When Ba$_2$ZrTiO$_6$ (barium zirconium titanium oxide) (Amm2, no. 38) is calculated with B3LYP, the calculated band gap is 4.6 eV. In the lab, Ba2ZrTiO6 (alloy, Pm-3m) shows a band gap of 3.3 eV (diffuse reflectance).
When ordered AlP$_{0.5}$As$_{0.5}$ (P3m1, no. 156) (+3% (0001) biaxial strain) is calculated with GW (G0W0@PBE), the calculated band gap is 2.1 eV.
We ran DFT-PBE on NaLiFe$_2$P$_2$ (sodium lithium iron phosphide) (P4mm, no. 99) (+1% (001) biaxial strain) and found that its calculated band gap is 0.0 eV.
We ran PBE0@PBE on rorisite (CaFCl) (P4/nmm, no. 129) (+2.4% (100) biaxial strain) and found that its calculated band gap is 8.1 eV.
We ran PBE0 on ordered ZnSe$_{0.5}$Te$_{0.5}$ (P3m1, no. 156) and found that its calculated band gap is 1.8 eV. Experiment gives ZnSe0.5Te0.5 (alloy, F-43m) a band gap of 2.12 eV.
We ran PBE0@PBE on CdHgZn$_2$S$_4$ (cadmium mercury zinc sulfide) (Cm, no. 8) (P = 3 GPa) and found that its calculated band gap is 2.6 eV.
We ran GFN1-xTB (tight binding) on ordered Ge$_{0.25}$Si$_{0.75}$ (P3m1, no. 156) (under biaxial strain of +2% in the (10$\bar{1}$0) plane, other dimensions fixed) and found that its calculated band gap is 0.3 eV.
We ran PBE0 on CuAlCr4S8 (F-43m) (+1.5% biaxial strain in the (001) plane) and found that its calculated band gap is 2.2 eV.
We ran DFT-PBE on Sr2ZrPbO6 (Amm2) (on the lattice of Sr2ZrTiO6) and found that its calculated band gap is 1.9 eV.
We ran rSCAN on NiCu$_2$ intermetallic (Fm$\bar{3}$m, no. 225) and found that its calculated band gap is 0.0 eV.
We ran HSEsol on ordered GaP$_{0.5}$Sb$_{0.5}$ (P3m1, no. 156) and found that its calculated band gap is 0.0 eV.
When RuRhCo$_6$ intermetallic (Pmm2, no. 25) is calculated with DFT-r2SCAN, the calculated band gap is 0.0 eV.